Ag$_{2}$HgSiSe$_{4}$ [I$\bar{4}$2m], one silver and one mercury atom with their lattice sites swapped, charge: 0
functional: r²SCAN+rVV10
energy cost of swapping two nearby atoms: 0.12 eV

3C-SiC, diffusion of interstitial Ni, neutral charge state
functional: HSE06
remark: this method missed its lab check
three-dimensional diffusion barrier: 2.30 eV

parawollastonite (CaSiO$_{3}$), (001)-oriented surface, outermost layer O, subsurface Ca and SiO
functional: r2SCAN
outward displacement of the outermost O atoms relative to the slab centre: -0.15 Å

(11$\bar{1}$) alpha-Fe$_{6}$Ga$_{5}$ surface, outermost layer a half layer of Fe, subsurface Ga
functional: r2SCAN
isotropic surface stress f (tensile positive): 2.1 N/m

(010) Ba$_{2}$Fe$_{2}$N$_{3}$ surface [Cmce], outermost layer a half layer of N, subsurface Ba
functional: r2SCAN
work function: 2.6 eV

bixbyite In2O3 [Ia-3], Ga on In's site next to Ti on In's site
functional: HSE06
complex binding energy (positive = bound) for $\mathrm{Ga_{In}}^{+1}$ + $\mathrm{Ti_{In}}^{+1}$ ⇌ ($\mathrm{Ga_{In}}$–$\mathrm{Ti_{In}}$)$^{+2}$: 0.14 eV
complex binding energy (positive = bound) for $\mathrm{Ga_{In}}^{0}$ + $\mathrm{Ti_{In}}^{+1}$ ⇌ ($\mathrm{Ga_{In}}$–$\mathrm{Ti_{In}}$)$^{+1}$: 0.00 eV

HgSn$_{3}$SbP [P2$_{1}$/m]
functional: r²SCAN+rVV10
formation energy from the elements: 0.1 eV per atom

c-Zr$_{3}$N$_{4}$
functional: r2SCAN
average volume per atom: 11 Å^3/atom
measured: volume 10.94 Å³/atom (diffraction)